Simulation summary

PBEsol predicts that tetragonal SnHfSr2O6 (P4/mbm) has a cell volume per atom of 13.4 Å3/atom.
MACE-MPA-0 (machine-learned potential) predicts that rhombohedral NiRuSi4 (R-3m) has a cell volume per atom of 14.4 Å3/atom.
PBE predicts that W2MoO9 (P-3m1) (+2% biaxial strain in the (0001) plane) has a cell volume per atom of 14.3 Å3/atom.
rev-vdW-DF2 gives trigonal Pb4Hf4C5Ge3 (P3m1) a cell volume per atom of 20.9 Å3/atom.
AM05 predicts that hexagonal yttrium oxysulphide has a cell volume per atom of 16.1 Å3/atom.
PBEsol predicts that rhombohedral ZrSi4C3Ge2 (R3m) (at 3 GPa) has a cell volume per atom of 13.7 Å3/atom.
PBEsol gives rhombohedral CrNaSe2 (R-3m) (+0.75% uniaxial strain along [1-100]) a cell volume per atom of 20.2 Å3/atom. Measurements on unstrained CrNaSe2 (R-3m) find a volume of 20.50 Å³/atom (300 K, diffraction).
PBEsol gives trigonal Ga5InAs2Sb4 (P3m1) a cell volume per atom of 27.6 Å3/atom.
PET-MAD-S 1.6+D3(BJ) (machine-learned potential) predicts that rhombohedral antimony sulfide (R-3m) has a cell volume per atom of 24.0 Å3/atom. In the lab, Sb2S3 (Pnma) shows a volume of 24.36 Å³/atom (diffraction).
LDA predicts that 2H-gallium(II) sulfide (started as P63/mmc) has a cell volume per atom of 20.8 Å3/atom. Experiment gives GaS (P63/mmc) a volume of 21.57 Å³/atom (diffraction).
MACE-MPA-0 (machine-learned potential) gives Ga (Cmce) (+2.4% uniaxial strain along [010]) a cell volume per atom of 20.3 Å3/atom. As measured, unstrained Ga (Cmce) has a volume of 19.47 Å³/atom (diffraction).
PBE predicts that cubic PbGe (F-43m) has a cell volume per atom of 33.2 Å3/atom.